| Compound | Space group | Theory | Remark | net spin moment [μB per atom] | observed |
|---|---|---|---|---|---|
| tetragonal KCuF3 | I4/mcm | revPBE | in its own antiferromagnetic order | 0.0 | - |
| UB4 | P4/mbm | MS2 | in its own antiferromagnetic order | 0.0 | - |
| L12 FePd3 | - | HSE | - | 1.2 | saturation moment per atom 1.1 μB (Cu3Au type, polycrystal, atomically ordered, extrapolated to 0 K, magnetisation) |
| Zr2Co | I4/mcm | optB86b-vdW | - | 0.0 | - |
| cementite (Fe3C) | Pnma | rev-vdW-DF2 | - | 1.3 | saturation moment per atom 1.2 μB (cementite, 291 K, average per Fe atom at 18 C) |
| A15 Ti3Ir | - | GGA-PBEsol | - | 0.0 | - |
| Ca3Fe2Si3O12 | Ia-3d | LAK | in its own antiferromagnetic order | 0.0 | - |
| Gd2CuO4 | I4/mmm | r2SCAN0 | in its own antiferromagnetic order | 0.0 | - |
| LuFe2O4 | R-3m | LDA | in its own antiferromagnetic order | 0.0 | net moment 0.414 μB/atom (a saturated moment, from the magnetisation) |
| monazite-type EuPO4 | - | AM05 | - | 1.0 | - |
| EuB6 | Pm-3m | HSE | - | 1.0 | saturation moment per atom 1 μB (cubic hexaboride) |
| hexagonal MnPtGa | P63/mmc | HSE06+D3 | - | 1.4 | net moment 1.1 μB/atom (saturated by a field of about 0.5 T along c, from 2 to 50 K, by magnetometry, on a single crystal) |
| AuBe5-type ZrNi5 | F-43m | r²SCAN | - | 0.3 | - |
| Li3NiCoMnO6 | C2 | r2SCAN+U | in its own antiferromagnetic order | 0.0 | - |
| Li2EuGeS4 | I-42m | optB86b-vdW | - | 0.9 | - |
| FeCr2O4 | Fd-3m | AM05 | - | 0.1 | saturation moment per atom 0.12 μB (spinel, 4.2 K, at 10 kOe) |
| EuBiW2O9 | Pnma | r2SCAN+D3 | - | 0.5 | - |
| Cr5Si3 | I4/mcm | revPBE | - | 0.0 | - |
| KV4O10 | Cmcm | rev-vdW-DF2 | in its own antiferromagnetic order | 0.0 | - |
| scheelite-type EuWO4 | - | r²SCAN | - | 1.2 | - |
| berthierite (FeSb2S4) | - | BLYP | it relaxed far from the starting structure; in its own antiferromagnetic order | 0.0 | - |
| CrAs | Pnma | OFR2 | in its own antiferromagnetic order | 0.0 | CrAs (zincblende, F-43m): saturation moment per atom 1.5 μB (film, 300 K, epitaxial on GaAs(001), field in plane, SQUID magnetometry) |
| KEuGeS4 | P21 | PBE0 | - | 0.9 | - |
| rutile OsO2 | - | r2SCAN+D3 | - | 0.0 | - |
| schreibersite (Fe3P) | - | revPBE+D3 | - | 1.3 | saturation moment per atom 1.38 μB |
| K2FeGe3Se8 | P21 | RPBE | it relaxed far from the starting structure | 0.0 | - |
| half-Heusler TiNiSb | - | RPBE | - | 0.0 | - |
| Pd2TiIn | Fm-3m | optB86b-vdW | - | 0.0 | - |
| FeSO4 | Pnma | PBE0 | in its own antiferromagnetic order | 0.0 | - |
| CoGa2O4 | Imma | PBE+U | in its own antiferromagnetic order | 0.0 | - |
| spinel CdCr2S4 | Fd-3m | rev-vdW-DF2 | - | 0.9 | saturation moment per atom 0.8571 μB |
| GaNb4S8 | F-43m | vdW-DF2 | - | 0.0 | - |